Compound	Symmetry	System	Method	Remark	Result	measured
gold(I) chloride	Cmme, No. 67	carriers: holes	a model fitted to full electron-phonon transport (PBEsol, on bands fitted to HSE06's, with spin-orbit coupling)	-	highest direction-averaged hole power factor (PF), modeled by a fit to full matrix elements 19 μW/(cm K²)	-
lithium metavanadate	R3c, No. 161	-	r2SCAN+rVV10	without LO-TO splitting	highest optical phonon frequency at Γ 920 cm^-1	-
tungsten trioxide	P21/c, No. 14	-	DFT-r2SCAN	-	V/N 13.3 Å^3/atom	WO3 (P4/nmm): volume 13.83 Å³/atom (diffraction)
Pb2Rb2Si4O11	C2, No. 5	-	DFT-r2SCAN	-	V/N 17.4 Å^3/atom	-
Li3AcBi2	P-3m1	-	r2SCAN+rVV10	-	electron density-of-states effective mass 0.88 m₀; electron effective mass in the lightest direction 0.28 m₀; electron effective mass in the heaviest direction 0.47 m₀; CB to CB+1 separation ΔE at the CBM k-point 1.41 eV; m*_DOS,h 0.88 m₀; effective hole mass m_h* along the direction of smallest mass 0.14 m₀	-
ReSn2P2	P-6m2	-	DFT-PBEsol	-	theoretical density 7.86 g cm⁻³; total DOS at the Fermi energy 0.31 per eV per atom	-
LiAu2I3	Fmmm	-	r2SCAN+rVV10	-	V/N 31.6 Å^3/atom	-
Zr7Zn	P-6m2	-	DFT-PBEsol	-	theoretical density 6.86 g cm⁻³; total DOS at the Fermi energy 0.91 per eV per atom	-
In2CdMg2Na	P4/mmm, No. 123	-	DFT-r2SCAN	-	V/N 23.2 Å^3/atom	-
Th2KTe6	Amm2, No. 38	-	DFT-PBEsol	-	isochoric thermal pressure coefficient γ_V at 300 K calculated with PBEsol 1.42 MPa/K; adiabatic temperature rise per unit pressure at 300 K (PBEsol) 13.7 K/GPa	-
sodium dimolybdate	Cmce, No. 64	-	r2SCAN+rVV10	-	V/N 13.9 Å^3/atom	-
InBa3N	C2/m, No. 12	-	DFT-r2SCAN	-	theoretical density 4.95 g cm⁻³; formation energy with respect to competing phases -11 meV/atom; E_coh 3.26 eV per atom; total DOS at the Fermi energy 0.42 per eV per atom	-